| Crystal | Space group | Case | Theory | Remark | Result | lab value |
|---|---|---|---|---|---|---|
| Mg2In2Se3Te2 | P-3m1, no. 164 | - | PET-OMat-S+D3(BJ) (machine-learned potential) | - | lowest Γ-point phonon frequency excluding acoustic modes (imaginary reported as negative) 29.12 cm-1 | - |
| perovskite-type YRh3B | Pm-3m, no. 221 | - | r2SCAN | - | ρ_calc 9.318 g/cm3; mean distance to the closest neighbouring atom 2.261 angstrom; lattice parameter along the a axis 4.175 angstrom; mean distance between the yttrium site and the 12 closest atoms 2.952 angstrom | a = 4.168 Å (powder) |
| Sc4CoRu3C8 | I-42m | at 3 GPa | r2SCAN | - | relative change in volume ΔV/V0 -1.393 % | - |
| CaCuO2 | P21/m | at 2 GPa | SCAN | - | N(E) within ~0.2 eV of EF 0.227 states/eV per atom | - |
| CaBiTe2Br | C2/m, no. 12 | - | HSE06 | - | calculated lowest direct band-gap energy E_dir 2.092 eV | - |
| BiInCl6 | R-3, no. 148 | - | WC | doubtful: it includes the strain energy of another functional's geometry | E_form -1.04 eV per atom | - |
| C4H5BrN2O | P-1 | -1% biaxial strain in the (001) plane | r²SCAN+D3(BJ) | - | reciprocal of the direction-averaged inverse hole effective mass 3.183 m₀; energy relative to the unstrained structure 0.120 meV atom⁻¹; half-trace of the in-plane stress tensor (compression negative) -0.189 GPa | - |
| Co4Ni | Immm, no. 71 | biaxial ε∥ = +1.6%, (100) plane | PBEsol | - | magnetic moment per atom 1.42 μB/atom | - |
| YRu4Si6 | I-42m | -3% uniaxial strain along [110] | MACE-MPA-0 (machine-learned potential) | - | energy relative to the unstrained structure 3.978 meV atom⁻¹; uniaxial stress (tension positive) -2.439 GPa | - |
| AuLi4 | I4/m, no. 87 | - | WC | - | N(E) within ~0.2 eV of EF 0.364 states/eV per atom | - |
| ordered GaTeCl0.5Br0.5 | Cm, no. 8 | - | r²SCAN+D3(BJ) | - | CBM effective mass 0.34 m₀ | - |
| YSe | P63mc, no. 186 | - | SevenNet-l3i5 (machine-learned potential) | doubtful: it relaxed to a cell whose proportions differ from the given one's by over 8% | volume 31.4 Å^3/atom | YSe (Fm-3m): volume = 23.76 Å³/atom (diffraction) |
| BaPtO3 | P6322, no. 182 | - | r²SCAN+D3(BJ) | - | reciprocal of the direction-averaged inverse hole effective mass 2.003 m₀ | - |
| HgCN2 | P21/c, no. 14 | biaxial ε∥ = -0.5%, (001) plane | r²SCAN+rVV10 | - | volume 15.0 Å^3/atom | unstrained HgCN2 (P21/c): volume = 15.25 Å³/atom (diffraction) |
| ordered Ta0.8Nb0.2Se2 | Cm, no. 8 | - | HSE06+D3(BJ) | doubtful: it includes the strain energy of another functional's geometry | E_form -0.93 eV per atom | - |
| CeFeGa2 | Cmcm, no. 63 | - | PET-OMat-S (machine-learned potential) | - | E_form -0.36 eV per atom | - |
| CuTiO3 | Pnma, no. 62 | - | r2SCAN | - | largest local magnetic moment (spin contribution) 0.642 Bohr magnetons; median optical transition energy E_med 2.922 eV | - |
| Nb2CoAl4 | Cm, no. 8 | alternating spin-up and spin-down (010) planes | HSEsol | - | calculated energy band gap 0.00 eV | - |
| MgGeO3 | P21/m | at 2 GPa | PET-MAD-S 1.6+D3(BJ) (machine-learned potential) | - | volume 11.5 Å^3/atom | MgGeO3 (C2/c) at ambient pressure: volume = 10.88 Å³/atom (293 K, diffraction) |
| Ti5Ge2Si3 | P2/m | - | PBEsol | - | avg. 1NN shell distance (Ti site) 2.833 angstrom | - |
| KNaBi2Ti4O12 | Amm2 | - | DD-RSH-CAM | - | calculated energy band gap 4.94 eV | - |
| FeAuPdMn | I-4m2 | - | PBEsol | - | magnetic moment per atom 0.21 μB/atom | - |
| Sr2CuF6 | Cmce, no. 64 | under uniaxial strain of +1% in the [100] direction, other dimensions fixed | HSE06 | - | calculated energy band gap 5.51 eV | - |
| Gd2Pt5Si2 | P4/mmm, no. 123 | - | TM | - | magnetic moment per atom 1.57 μB/atom | - |